DFT results

- NbS2 in R3m: r2SCAN+D3(BJ) mean atomic volume 19 Å³/atom
- Li1 O1 in Fm-3m: DFT-PBEsol mean atomic volume 8 Å³/atom [experimental value: Li1 O1 (P63/mmc): volume = 8.47 Å³/atom (diffraction)]
- Mn4 Nb1 Ti3 in Pmmm: DFT-PBEsol mean atomic volume 13 Å³/atom
- Sb1 Sr1 Zr1 in I4/mmm: SevenNet-l3i5 (machine-learned potential) mean atomic volume 30 Å³/atom